With PET-OMat-S+D3(BJ) (machine-learned potential), we obtain for wurtzite BP a cell volume per atom of 11 Å3/atom. In the lab, BP (F-43m) shows a volume of 11.77 Å³/atom (diffraction).
Calculations on ordered Ba0.5Sr0.5NbO3 (Fm-3m) with MACE-MPA-0 (machine-learned potential) yield a Voigt–Reuss–Hill shear modulus of 72.61 GPa, a Young's modulus (Voigt–Reuss–Hill average) of 189.6 GPa, an elastic constant C11 of 308.6 GPa, an elastic constant C12 of 89.48 GPa, an elastic constant C44 of 54.82 GPa and a Hill-averaged Poisson ratio of 0.306.
With r2SCAN, we obtain for W3Cu (Cmmm) (at 4.5 GPa) a calculated bandgap of 0.0 eV.
With PET-MAD-S 1.6 (machine-learned potential), we obtain for a sheet of Hf2SnS3Se3 (+1.5% biaxial strain in its plane) a strain energy per atom of 4.392 meV atom⁻¹ and a mean normal membrane stress (tension positive) of 1.140 N/m.
Calculations on Hf2NbMoN4 (P-6m2) (+1% biaxial strain in the (0001) plane) with PBEsol yield a cell volume per atom of 11 Å3/atom.
Calculations on In2GaP3 (I-4m2) with HSE06+D3(BJ) yield a calculated bandgap of 1.5 eV.
Calculations on ordered In0.25Al0.75P (Pm) (at 0.5 GPa) with r2SCAN yield a calculated bandgap of 1.9 eV.
With AM05, we obtain for CoNi3Ge2Si2 (Pm) (+0.5% biaxial strain in the (001) plane) a cell volume per atom of 12 Å3/atom.
Calculations on Sr2TiRuO6 (I4/m) (-1% biaxial strain in the (110) plane) with SevenNet-0 (machine-learned potential) yield a strain energy per atom of 2.229 meV atom⁻¹ and a mean biaxial stress (tension positive) of -2.935 GPa.
With MACE-MPA-0 (machine-learned potential), we obtain for GeSi3C3Sn (P3m1) (remark: doubtful: it relaxed to a cell whose proportions differ from the given one's by over 8%) a heat of formation of 0.3 eV/atom.
Calculations on Mn3Co3AsSbP (P-6) (at 2.5 GPa) with PET-OMat-S (machine-learned potential) yield a cell volume per atom of 13 Å3/atom.
With r2SCAN, we obtain for ordered HfW0.5Mo1.5N3 (P3m1) (at 4 GPa) a volume change of -1.196 %.
Calculations on YGaAlN3 (Imm2) with PET-OMat-S (machine-learned potential) (remark: without LO-TO splitting) yield a highest-frequency Γ mode without LO–TO splitting of 608 1/cm.
With MACE-MPA-0 (machine-learned potential), we obtain for BiSbO4 (Cmmm) an incompressibility of 145 GPa.
Calculations on In2GaAl3Sb3As3 (Cm) with SevenNet-l3i5 (machine-learned potential) yield a cell volume per atom of 28 Å3/atom.
With HSE06@PBE, we obtain for HfWO5 (I4mm) a calculated bandgap of 3.3 eV.
Calculations on RuCoB (Fmmm) with PBE yield a DOS within ~0.2 eV of EF of 0.938 states/eV per atom, a degree of spin polarisation around EF of -25.15 % and a largest atomic spin magnetic moment of 1.301 μ_B.
Calculations on ordered Ga0.5Al0.5N (P3m1) with PBEsol yield a cell volume per atom of 11 Å3/atom.
Calculations on Ce3HfO8 (P4/mmm) (at 4.5 GPa) with PBE yield a calculated bandgap of 1.9 eV.
With MACE-MPA-0+D3(BJ) (machine-learned potential), we obtain for hexagonal-diamond Ge (-0.8% biaxial strain in the (10-10) plane) (remark: without LO-TO splitting) a highest-frequency Γ mode without LO–TO splitting of 291 1/cm. As measured, unstrained Ge (4-layer polytype, P63/mmc) has a highest zone-centre phonon of 299 cm⁻¹ (powder, Raman).
With PET-OMat-S (machine-learned potential), we obtain for Co2AgCu (P-6m2) (remark: without LO-TO splitting) a highest-frequency Γ mode without LO–TO splitting of 249 1/cm.
Calculations on stage-1 RbC8 (-0.75% uniaxial strain along [010]) with r2SCAN yield a first-shell Rb bond distance (max.) of 3.189 angstrom and a mean transverse normal strain of 0.112 %.
Calculations on La2MnN2Cl2 (I4/mmm) with MACE-MPA-0 (machine-learned potential) (remark: doubtful: it relaxed to a cell whose proportions differ from the given one's by over 8%) yield a heat of formation of -1.6 eV/atom.
With PBEsol, we obtain for SiO2 (Pna21) (+1.6% uniaxial strain along [001], other dimensions held) a calculated minimum direct band gap of 5.650 eV. In the lab, unstrained SiO2 (P42/mnm) shows an optical gap of 8.75 eV (single crystal, 290 K, optical absorption threshold).